Computed values

Compound	Space group	Case	Theory	Remark	Result	observed
CdMgH₄F₈	#22	-	DFT-r2SCAN	-	calculated band gap 6.34 eV	-
Ga₃Al₃Rh₄Ir₂	#47	+2.4% strain along [100], no Poisson relaxation	HSE12	-	calculated band gap 0.00 eV	-
AuCuCs₂I₆	#139	-	TASK	-	average electron effective mass 0.54 m_0	-
AlZn₇	#225	-	HISS	-	average volume per atom 15.2 Å³ per atom	-
Sc3InAlN5	R3m	+1.5% biaxial strain in the (10-10) plane	DFT-r2SCAN	-	calculated band gap 1.30 eV	-
In₅BP₃Sb₃	#156	-	DFT-r2SCAN	-	average volume per atom 28.0 Å³ per atom	-
Li2MgZrSeS3	Pm	-	PET-MAD-S 1.6 (machine-learned potential)	-	G_Hill 34.24 GPa; Young's modulus (Voigt–Reuss–Hill average) 84.29 GPa; Poisson's ratio νH in the Hill approximation 0.231; vL (polycrystal) 5.362 km/s; aggregate shear-wave velocity VS 3.171 km/s; ΘD (elastic) 394.9 K	-
AuNaKRbF₆	#216	-	DFT-PBEsol	-	enthalpy of formation -2.00 eV atom⁻¹	-
Ir₂SrB₂	#70	(001) in-plane biaxial strain of +1.5%	DFT-r2SCAN	-	unit cell dimension a 6.158 Å; lattice parameter b 9.577 Å; unit cell dimension c 10.58 Å; density ρ 10.51 g/cc; average nearest-neighbor distance 2.311 Å; shortest B–neighbor distance in the first coordination shell 2.112 Å	Ir2SrB2 (Fddd): a = 6.027 Å (axes reordered to a<b<c, on the paper's own axes)
AlGaIn₂Sb₄	#38	under biaxial strain of +1% in the (001) plane, other dimensions fixed	DFT-PBEsol	-	calculated band gap 0.00 eV	-
Ni₃Fe	#139	-	DFT-r2SCAN	-	calculated band gap 0.00 eV	-
CuPd₂CaSrGe₃	#1	+2% uniaxial deformation along [001]	DFT-r2SCAN	-	density of electronic states g(E) within roughly 0.4 eV on either side of the Fermi level 0.530 states/eV per atom; strain energy Es 1.279 meV atom⁻¹; uniaxial stress σ (positive in tension) 1.133 GPa	-
Pd₃Cr	#139	-	PBEsol+SOC	-	net magnetic moment μ 0.67 μB/atom	-
Al6N3As2Sb	Cm	-	PET-MAD-S 1.6 (machine-learned potential)	-	average volume per atom 16.4 Å³ per atom	-
Xe	#229	4 GPa	TASK	-	calculated Eg^dir 9.651 eV	Xe (solid, Fm-3m) at ambient pressure: band gap = 9.3 eV (55 K)
Ni₉PtFeMn	#99	(001) in-plane biaxial strain of -2.4%	SevenNet-l3i5 (machine-learned potential)	-	strain energy Es 10.15 meV atom⁻¹; avg. in-plane stress (+ = tension) -6.206 GPa	-
Nb₂Pb₂BaO₈	#160	-	DFT-PBEsol	-	calculated band gap 3.45 eV	-
Au₄Mo	#139	-	DFT-PBEsol	-	average volume per atom 16.5 Å³ per atom	-
CeFe3B2	P6/mmm	-	DFT-r2SCAN	doubtful: it relaxed to a cell whose proportions differ from the given one's by over 8%	average volume per atom 11.5 Å³ per atom	-
Ag₈Ta	#139	-	TM	doubtful: it includes the strain energy of another functional's geometry	enthalpy of formation 0.21 eV atom⁻¹	-
AuPd₃Fe	#63	-	DFT-HSE06	-	average volume per atom 15.2 Å³ per atom	-
fergusonite NbLuO₄	#15	-	DFT-r2SCAN	-	aggregate shear-wave velocity VS 2.901 km/s; ΘD (elastic) 424.3 K	-
orthorhombic TaBiO₄	-	-	MACE-MPA-0 (machine-learned potential)	-	enthalpy of formation -2.42 eV atom⁻¹	-
RhThAs	#216	-	DFT-PBEsol	-	enthalpy of formation -1.03 eV atom⁻¹	-